Compound, Symmetry, System, Theory, Remark, Result, measured
Li2AgCl3, No. 71, "neutral Cl self-interstitial, vs. pure elements, 30 atoms/cell", GGA-PBE, doubtful: it includes the strain energy of another functional's geometry, defect formation energy 1.60 eV, -
SnGe7, No. 25, "Bi replacing Sn, site fraction 1/4", MACE-MPA-0 (machine-learned potential), -, substitution energy 0.60 eV, -
B2 VFe (110), -, t_film = 8.0 Å, GGA-PBEsol, -, net moment 0.07 μB per atom, -
ZrTiSi2, Pmn21, "(100) surface, 7.4 Å film", GGA-PBEsol, -, density of states within about 0.2 eV of the Fermi level 0.594 states/eV per atom, -
KMgP, No. 129, "neutral K vacancy, 24-atom simulation cell", GGA-PBEsol, -, mean outward shift of the defect site's first shell of neighbours -0.056 Å; largest shift of a host atom 0.164 Å, -
MgTiO3, No. 12, -, GGA-PBE, -, highest zone-centre vibration of the computed cell 819.1 cm⁻¹, -
zinc-blende GaP (110), No. 216, t_film = 17.3 Å, PBE0@PBE, -, electron affinity 3.72 eV, "electron affinity 3.74 eV ((110) face, photoemission ionisation energy less the band gap)"
Cd2SSe, P4/mmm, "(110) surface, 13.8 Å film", GGA-PBEsol, -, surface energy 0.32 J/m², -
HfTa2C3, P-3m1, -, PET-OMat-S (machine-learned potential), -, shear modulus (Hill average) 189.4 GPa; Young's modulus (Hill average) 464.1 GPa; elastic constant C11 520.1 GPa; elastic constant C12 145.2 GPa; elastic constant C13 176.5 GPa; elastic constant C33 493.3 GPa, -
Hf4CN3, No. 12, -, SevenNet-0 (machine-learned potential), -, volume 11.9 Å³ per atom, -
CsCl-type CoSi, No. 221, -, PET-OMat-S (machine-learned potential), -, volume 10.8 Å³ per atom, -
Al2B2SbP3, Fmm2, -, MACE-MPA-0 (machine-learned potential), -, bulk modulus 87 GPa, -
Ge2SnSiO8, No. 6, -, HSE06@PBE, -, calculated band gap 3.61 eV, -
Mg3O2Se (11-20), No. 164, t_film = 8.3 Å, GGA-PBE, -, ionization potential 4.07 eV, -
TaSe2, No. 194, "isolated sheet, 1-layer", PBE+D3(BJ), -, density of states within about 0.2 eV of the Fermi level 0.803 states/eV per atom, -
TiO2 (010), No. 62, t_film = 3.8 Å, MACE-MPA-0 (machine-learned potential), -, surface energy 0.33 J/m², "TiO2 (rutile, P42/mnm): mean surface energy 2.2 J/m² (calorimetry)"